Formula & Symmetry & Case & Theory & Result & experimental value \\
\hline
Ni₄InSn₂Sb & Pmm2, no. 25 & - & N12 & volume 15.8 Å³/atom & - \\
Pb₂Zn₅S₅Se₂ & R3m, no. 160 & - & DFT-r2SCAN & hole mass (harmonic mean over directions) 0.435 m_e & - \\
La₂TaN₃O & Immm, no. 71 & - & MACE-MPA-0 (machine-learned potential) & volume 15.0 Å³/atom & - \\
ordered Ga₀.₂Al₀.₈As₀.₄Sb₀.₆ & I4̄m2, no. 119 & -1.5% biaxial strain parallel to (001) & PBEsol+D3(BJ) & calculated band gap 0.93 eV & - \\
CsRbAgBi & P2₁/m, no. 11 & - & rev-vdW-DF2 & calculated band gap 0.70 eV & - \\
KH & Fm3̄m, no. 225 & - & AM05 & bulk modulus 13 GPa & bulk modulus 15.6 GPa (powder, high-pressure X-ray diffraction) \\
Ca₂MnSe₃ & Cmcm, no. 63 & magnetic ordering: ferromagnetic & evGW@r2SCAN & calculated band gap 3.45 eV & - \\
Al7P5As2 & I-4m2 & - & DFT-PBEsol & volume 21.1 Å³/atom & - \\
Mn₂SnPb₃ & Fmm2, no. 42 & +2.4% biaxial strain parallel to (001) & DFT-r2SCAN & magnetic moment 1.24 μB/atom & - \\
V₆PtAl & Pm3̄, no. 200 & - & MACE-MPA-0 (machine-learned potential) & bulk modulus 161 GPa & - \\
Ni₂CuSe₆ & C2/m, no. 12 & - & r2SCAN+rVV10 & volume 18.3 Å³/atom & - \\
FePd2Ag & P4/mmm & - & DFT-PBEsol & density of states within about 0.2 eV of the Fermi level 0.731 states/eV per atom; mean Fermi velocity 4.389 10⁵ m/s; spin polarisation near the Fermi level -58.53 %; largest spin moment on one atom 2.973 μB; magnetocrystalline anisotropy (positive for an easy axis) -0.043 meV/atom; magnetocrystalline anisotropy per volume (positive for an easy axis) -0.477 MJ/m³ & - \\
ordered Bi₂S₀.₅Se₀.₅Te₂ & R3m, no. 160 & +2% uniaxial deformation along [112̄0] & rev-vdW-DF2 & energy relative to the unstrained cell 1.989 meV/atom; uniaxial stress, positive in tension 0.992 GPa & - \\
CdZn3S3Se & Cm & on the lattice of MgZn3S3Se & DFT-PBEsol & calculated band gap 1.46 eV & - \\
Pt₅CuAl₄ & P4/mmm, no. 123 & - & DFT-PBEsol & formation energy -0.84 eV/atom & - \\
C40 TiSi₂ & - & - & DFT-PBEsol & volume 13.8 Å³/atom & TiSi2 (Fddd): volume 14.14 Å³/atom (diffraction) \\